{"compound": "lanthanum titanium molybdenum nitride (La2TiMoN4)", "space_group": "P-6m2", "method": "LAK", "density of states within about 0.2 eV of the Fermi level [states/eV per atom]": 0.262}
{"compound": "AlPS4", "space_group": "I222", "method": "PET-MAD-S 1.6+D3(BJ) (machine-learned potential)", "energy of formation [eV per atom]": -0.76}
{"compound": "cadmium manganese telluride (CdMnTe2)", "space_group": "P-3m1", "method": "PBE+SOC", "largest spin moment on one atom [μB]": 4.232}
{"compound": "indium scandium oxide (InScO3)", "space_group": "R32", "system": "lattice fixed to that of InGaO3", "method": "DFT-LDA", "mean electron mass [electron masses]": 0.36}
{"compound": "scandium gallium nitride (Sc2GaN3)", "space_group": "P-3m1", "method": "GGA-PBEsol", "hole mass (harmonic mean over directions) [m_e]": 0.643}
{"compound": "Cs3RbLi2In2I12", "space_group": "R3m", "method": "PET-MAD-S 1.6 (machine-learned potential)", "shear modulus (Hill average) [GPa]": 6.40, "Young's modulus (Hill average) [GPa]": 16.54, "elastic constant C11 [GPa]": 26.97, "elastic constant C12 [GPa]": 8.65, "elastic constant C13 [GPa]": 5.68, "elastic constant C33 [GPa]": 25.15}
{"compound": "magnesium zinc oxide (MgZnO2)", "space_group": "P-3m1", "system": "[11-20] axis strained uniaxially by +1.2%", "method": "r2SCAN+D3(BJ)-ATM", "calculated band gap [eV]": 2.61, "experiment": "MgZnO2 (alloy, P63mc): band gap = 4.5 eV (film)"}
{"compound": "TiSi2C3", "space_group": "P3m1", "system": "-4.5% biaxial strain in the (0001) plane", "method": "PET-OMat-S (machine-learned potential)", "volume [Å³ per atom]": 10.6}